Calculated properties

lanthanum scandium telluride La3ScTe4 (Cmmm, no. 65) / r2SCAN+rVV10 / La-5d N(E_F) per eV per La atom: 0.92 / La-4f N(E_F) per eV per La atom: 0.23 / Sc-3d N(E_F) per eV per Sc atom: 1.50 / Te-5s N(E_F) per eV per Te atom: 0.005 / Te-5p N(E_F) per eV per Te atom: 0.073
strontium yttrium indium telluride Sr2YInTe5 (Cmc21, no. 36) / r2SCAN+rVV10 / mean atomic volume: 33.9 Å³/atom
calcium chromium sulfide CaCr6S8 (R-3, no. 148) / r2SCAN / bulk modulus: 57 GPa
C12H16Cl2CuN4O2 (P-1, no. 2) / r2SCAN+rVV10 / magnitude of the O quadrupole coupling constant: 10.1 MHz / position of the highest-frequency peak in the oxygen NQR spectrum: 2.87 MHz / EFG V_zz (Cl): 12.1 ×10²¹ V/m² / chlorine electric field gradient (EFG) asymmetry parameter: 0.42 / magnitude of the Cl quadrupole coupling constant: 23.9 MHz / position of the highest-frequency peak in the chlorine NQR spectrum: 12.3 MHz
Sr2Pt2Ga intermetallic (Immm, no. 71) / r2SCAN / intensity reflection coefficient at 450 nm: 43 % / intensity reflection coefficient at 550 nm: 51 % / intensity reflection coefficient at 633 nm: 51 % / intensity reflection coefficient at 650 nm: 52 %
strontium calcium hydride SrCa2H6 (Immm, no. 71) / r2SCAN shifted to the HSE06 gap / calculated onset energy in excess of the band gap E_g: 2.71 eV / photon energy hν at the 10 per micron onset of direct absorption: 4.31 eV / α at 589 nm (direct transitions only): 0.00 per μm / ideal solar conversion efficiency of a 0.5 micron thick PV cell without phonon-assisted absorption: 0.2 %
gallium zirconium fluoride Ga2ZrF6 (C2/m, no. 12) / r2SCAN+rVV10 / magnitude of the Zr quadrupole coupling constant: 7.01 MHz / position of the highest-frequency peak in the zirconium NQR spectrum: 1.91 MHz
SrHoInCl6 (P-31c) / r2SCAN+rVV10 / mean atomic volume: 31.9 Å³/atom
C5H15Cl2NPW (P-1, no. 2) / r2SCAN with spin–orbit coupling / spin-orbit-induced spin splitting in the valence band: 0.00 meV / VB spin-splitting coefficient α: 0.00 eV Å / SOC-induced conduction-band spin splitting: 0.00 meV / conduction-band spin-splitting constant α: 0.00 eV Å
C27H29NO6S (P1, no. 1) / r2SCAN+rVV10 / hole effective mass along b: 12 m_e
lanthanum manganese oxide La4Mn6O19 (I23, no. 197) / r2SCAN+U / magnitude of the Mn quadrupole coupling constant: 12.9 MHz / position of the highest-frequency peak in the manganese NQR spectrum: 3.71 MHz
cesium calcium nickel fluoride Cs5CaNi4F15 (P63/mmc, no. 194) / r2SCAN+U / mean atomic volume: 17.0 Å³/atom [experiment: volume 17.04 Å³/atom (300 K, diffraction)]